Simulation summary

Crystal	Space group	System	lab value	Method	Remark	Calculated energy gap [eV]
Mn₃Pt₂	P4/mmm, No. 123	-	-	DFT (PBEsol)	not the ground state; doubtful	0.00
cadmium silicon phosphide chalcopyrite	-	under biaxial strain of -0.5% in the (001) plane	unstrained CdSiP2 (chalcopyrite, I-42d): band gap = 2.15 eV	LAK	-	1.99
rhombohedral barium bismuthate	-	ε_[0001] = +1.6%, uniaxial	-	optB88-vdW	doubtful: the gap is so narrow that the bands may be crossed or inverted	0.08
Mg2Pt5Cu	I4/mmm	-	-	HSE06 hybrid DFT	-	0.00
Cd₃Se₂Te₃Zn₂	R3m, No. 160	-	-	AM05	-	0.48
Cd₂SSe₃Zn₂	R3m, No. 160	-	-	HISS+SOC	-	1.91
Mo6PtAg	Pm-3	-	-	DFT-LDA	-	0.00
AsCaMn₂N	Cmcm, No. 63	-	-	HSE06 hybrid DFT	not the ground state	0.00
CaS₄Sr₃	P4/mmm, No. 123	under biaxial strain of +3% in the (100) plane	-	vdW-DF-cx	-	2.38
Cl₄Cs₂I₂Te	I4/m, No. 87	-	-	HSE06 hybrid DFT	-	2.34
AgAs₂Ba₂Li	P6̄m2, No. 187	lattice parameters set to LiBa₂AgP₂ values	-	mBJ	-	0.74
InRu₂W	P4/mmm, No. 123	-	-	optB86b-vdW	-	0.00